crystal, symmetry, method, remark, result, experiment
La3V2N6, I4/mmm, "r²SCAN, at 300 K with vibrations", -, "mean atomic volume at T = 300 K (r²SCAN, lattice vibrations included) 13.98 Å3/atom", volume 14.01 Å³/atom (diffraction)
K2PdS2, Immm, r²SCAN+rVV10, -, average volume per atom 23.6 Å3/atom, -
HgGa4As4S, R3m, r²SCAN, -, magnetic moment per atom 0.00 μB per atom, -
Cs2LiMnO4, Cmc21, r²SCAN+U, the magnetic order is undecided, largest atomic magnetic moment 1.54 Bohr magnetons; magnetization 0.00 T; min(E_non-FM) − EFM 0.0 meV per magnetic atom, -